First-principles data

According to RPA@r2SCAN, PdCu (space group R-3m) has a ΔE relative to the CsCl-type structure of 26.38 meV/atom. At the DFT-HSE06 level, Rh2ZnAl (space group P4/mmm) shows a cell volume per atom of 13.2 Å³/atom. At the SCAN+rVV10 level, Mn2B2Si (space group Cmmm) (-1.6% biaxial strain in the (001) plane) shows an electronic DOS in a window of about ±0.2 eV centered on the Fermi energy of 0.300 states/eV per atom, an energy difference ΔE with respect to the unstrained lattice of 10.62 meV/atom and an average in-plane stress (tensile positive) of -11.79 GPa. According to MACE-MPA-0 (machine-learned potential), RbTlTeSe4 (space group Cm) has a compression modulus of 16 GPa. According to r2SCAN+D3(BJ), 2H-SnS2 (space group P-3m1) (+1.5% shear strain between [1-100] and [0001]) (remark: doubtful: the differences between the cells may be largely numerical noise or rounding) has a κ_L,c(300 K) of 2.135 W m⁻¹ K⁻¹. Measurements on SnS2 (P-3m1) find a thermal conductivity of 3.45 W/(m K) (nanostructure, 16 nm, in the basal plane, 295 K, microfabricated thermoelectric measurement platform). According to DD-r2SCANH, β-Ga2O3 (space group C2/m) (+3% biaxial strain in the (010) plane, other dimensions held) has a calculated minimum direct band gap of 4.940 eV. As measured, unstrained Ga2O3 (β, C2/m) has a smallest direct gap of 4.9 eV (ARPES). At the MVS level, AgHS (space group Aem2) (-1.5% biaxial strain in the (100) plane) shows a calculated minimum direct band gap of 2.980 eV. At the WC level, CaZnSi3 (space group I4mm) shows a cell volume per atom of 18.2 Å³/atom. At the optB88-vdW level, 1T-stannic selenide (+2.25% shear strain between [11-20] and [0001]) shows an energy difference ΔE with respect to the unstrained lattice of 0.361 meV/atom and a τ_shear of 0.197 GPa. At the DFT-r2SCAN level, dolomite (CaMgC2O6) (+1.5% uniaxial strain along [0001]) shows a lattice parameter a of 4.801 Å, a c lattice constant of 16.14 Å, a density of 2.851 g cm⁻³, an average nearest-neighbour interatomic distance of 1.479 Å, a minimum first-shell coordination distance d_min of O of 1.290 Å and a longest O–X distance (X = first-shell neighbor) of 1.290 Å. As measured, unstrained CaMgC2O6 (dolomite, R-3) has a = 4.808, c = 16.01 Å (hexagonal axes) and a density of 2.9 g/cm³ (specific gravity). According to DD-r2SCANH, Sr2CdO3 (space group Immm) has a calculated VBM–CBM gap of 4.00 eV. At the DFT-HSE06 level, Na5LiSb2 (space group P4/mmm) shows a density of 3.001 g cm⁻³, an average nearest-neighbour interatomic distance of 3.195 Å, an average distance d_avg from Li to the 8 nearest atoms of 3.187 Å and an average distance d_avg from Na to the 8 nearest atoms of 3.205 Å. At the DFT-HSE06 level, BaScAu2Ga2 (space group P-3m1) shows a heat of formation of -0.77 eV/atom. At the DFT-r2SCAN level, B82-Zr2Al shows a density of 5.637 g cm⁻³, an average nearest-neighbour interatomic distance of 2.875 Å, a lattice parameter a of 4.899 Å, a c lattice constant of 5.936 Å and a mean first-shell distance ⟨R⟩ for the Zr site of 3.114 Å. In the lab, it shows a = 4.894, c = 5.928 Å (hexagonal). In the lab, Zr2Al (phase not stated) shows a density of 5.654 g/cm³ (X-ray density). At the RPA@r2SCAN level, HgSiF6 (space group R-3) shows a heat of formation of -2.68 eV/atom. At the DFT (LDA) level, Na2Mg2PBi (space group P4mm) shows a calculated VBM–CBM gap of 0.37 eV.